Computed values

When MgO4Sc2 (space group Fd-3m, no. 227) is calculated with DD-r2SCANH, the calculated band-gap energy is 7.06 eV. When Au5Ge5LiMg4 (space group Imm2, no. 44) is calculated with r2SCAN, the transparency bandwidth above the lowest plasmon energy is 0.00 eV, the hyperbolic bandwidth is 0.00 eV, the CIELAB chroma C*ab is 48, the lightness L* is 81, the CIE a* is 4 and the yellowness (b*) is 48. When K2Pb2Se3 (space group I213, no. 199) is calculated with r2SCAN, the net spin moment is 0.00 μB per atom. When BaPt4Sb12 (space group Im-3, no. 204) is calculated with a learned potential, quasi-harmonic to first order, on a structure that the potential relaxed and DFT didn't, the αc (300 K, MLIP) is 7.4 10⁻⁶/K. We ran r2SCAN+rVV10 on RaS3Zr (space group I4/mcm, no. 140) and found that its mean atomic volume is 25.5 A^3/atom. When BiCl3 (space group P6322) is calculated with HSE06, the calculated band-gap energy is 3.09 eV. We ran r2SCAN+rVV10 on B1 lanthanum monoselenide and found that its mean atomic volume is 28.1 A^3/atom. Experimentally, it has a volume of 27.82 Å³/atom (diffraction). We ran r2SCAN+rVV10 on Nb3P2Te2 (space group R-3m) and found that its intraband plasma frequency maximised over crystal directions is 3.67 eV and its plasma frequency anisotropy (ωp,max − ωp,min) is 2.40 eV.